Computed values

Formula  Space group  observed  Functional  Heat of formation [eV per atom]
gamma-Ag2WO4  Fd-3m  Ag2WO4 (phase not stated): formation enthalpy -221.2 kcal/mol (298 K)  r²SCAN  -1.4
Ba3GeS5  Pnma  -  PBE0  -1.8
211 MAX phase Ta2AlC  -  -  optB88-vdW  -0.5
xenotime holmium orthophosphate  -  formation enthalpy -3.406 eV/atom (powder, 298.15 K, oxide-melt solution calorimetry)  vdW-DF2  -3.2
monoclinic copper germanium sulfide  -  formation enthalpy -213.7 kJ/mol, or -0.3691 eV/atom (298 K, EMF)  r²SCAN+rVV10  -0.4
L12 LaPd3  Pm-3m  -  AM05  -0.8
Pb4(BO3)2(SO4)  P2_1/c  -  r²SCAN0  -1.8
half-Heusler HfCoSb  F-43m  -  optB88-vdW  -0.7
tellurium tetrachloride (TeCl4)  C2/c  formation enthalpy -326.4 kJ/mol (298 K)  PBE+D3  -0.7
C15 ZrCo2  Fd-3m  formation enthalpy -107 kJ/mol (298 K, direct synthesis calorimetry)  PET-OMat (a learned potential that was trained on PBE), at its own relaxed structure and not DFT's  -0.3
Zn2Mo3O8  P63mc  -  HSEsol  -1.9
o-silicon phosphide  -  formation enthalpy -62 kJ/mol (298 K, relative to white phosphorus)  LAK  -0.2